At the DFT (r2SCAN) level, Ba2Al7Si (P-4m2, #115) shows a resistivity from phonons at 300 K (in the basal plane) of 21.55 μΩ cm, a resistivity from phonons at 300 K (along c) of 279.1 μΩ cm, an electron-phonon coupling constant λ of 0.451 and an electrons' mean free path at 300 K of 7.744 nm.

According to DFT (LDA), InGa2AlAs4 (P3m1, #156) (remark: doubtful: it includes the strain energy of another functional's geometry) has a formation energy of -0.31 eV/atom.

At the hybrid DFT (HSE06) level, LaAuTe (P4/nmm, #129) shows a formation energy of -1.28 eV/atom.

At the DFT (r2SCAN) level, Li2GeSe2Te (Imm2) (+3% biaxial strain in the (001) plane, other dimensions held) shows a computed band gap of 1.21 eV.

At the HSEsol+SOC level, Ba2NF (R-3m, #166) (+2.4% biaxial strain in the (0001) plane, other dimensions held) shows a computed band gap of 1.87 eV.

According to DFT (r2SCAN), Be3ZnS2Se2 (R3m, #160) (-4.5% biaxial strain in the (0001) plane) has a strain normal to the (0001) plane of 2.000 %.

According to DFT (PBEsol), zinc silicon nitride (ZnSiN2) (I-42d, #122) has a computed band gap of 3.25 eV.

At the DFT (PBEsol) level, Co2NiSi3P6 (C2, #5) (+1.2% biaxial strain in the (010) plane) shows a density of states within about 0.4 eV of the Fermi level of 0.477 states/eV per atom, an energy relative to the unstrained cell of 1.937 meV/atom and a mean in-plane stress, positive in tension of 1.668 GPa.

At the r²SCAN+SOC level, Mg2Sc2Zr (I4/mmm, #139) shows a volume of 23.5 Å³/atom.

At the DFT (LDA) level, Mn3Pb (Fm-3m) (remark: not the ground state; doubtful: it includes the strain energy of another functional's geometry) shows a formation energy of 0.76 eV/atom.

According to AM05, LaPd2Ga (R-3m, #166) (on the lattice of LaNi2Ga) has a density of states within about 0.2 eV of the Fermi level of 0.558 states/eV per atom and a mean Fermi velocity of 5.057 10⁵ m/s.

According to DFT (LDA), Sn3Pb3C4Ge2 (Cm, #8) has a volume of 19.5 Å³/atom.

According to TM, In4NP2Sb (P3m1) has a formation energy of 0.09 eV/atom.

At the rev-vdW-DF2 level, Sr2PtAl (R3m) (-1% uniaxial strain along [11-20]) shows a density of states within about 0.2 eV of the Fermi level of 0.803 states/eV per atom and a mean Fermi velocity of 4.159 10⁵ m/s.

At the DFT (PBEsol) level, NbNi (P4/nmm, #129) shows a bulk modulus of 209 GPa.

According to PET-MAD-S 1.6 (machine-learned potential), Ti2Ru (P4/mmm, #123) has a volume of 15.4 Å³/atom.

According to DFT (PBEsol), MnCrB2 (Amm2, #38) (on the lattice of WCrB2) has a computed band gap of 0.00 eV.

According to hybrid DFT (HSE06), LuWO4 (P2/c) (at 20 GPa) has a volume of 10.7 Å³/atom.

At the DFT (r2SCAN) level, ScGaAl2N4 (Cmmm, #65) (+2% biaxial strain in the (100) plane) shows a lattice constant a of 5.909 Å, a lattice constant b of 8.592 Å, a lattice constant c of 3.062 Å, a density of 4.799 g/cm³, a mean distance to the nearest neighbour of 2.114 Å and a shortest distance from Al to its first shell of neighbours of 2.128 Å.

At the DFT (r2SCAN) level, ZnTa3B8 (P6/mmm, #191) shows a density of states within about 0.4 eV of the Fermi level of 0.227 states/eV per atom.

At the hybrid DFT (HSE06) level, CaAuZn2Pb (I4mm, #107) shows a density of states within about 0.2 eV of the Fermi level of 0.387 states/eV per atom and an elastic constant C44 of 20.72 GPa.

According to AM05, LaAg (Cmcm, #63) has a volume of 27.5 Å³/atom. In the lab, LaAg (Pm-3m) shows a volume of 26.58 Å³/atom (diffraction).

According to DFT (r2SCAN), NaK2TlBr4 (Cmmm, #65) has a formation energy of -1.76 eV/atom.

At the DFT (PBEsol) level, barium triselenide (BaSe3) (C2/m, #12) shows a formation energy of -1.02 eV/atom.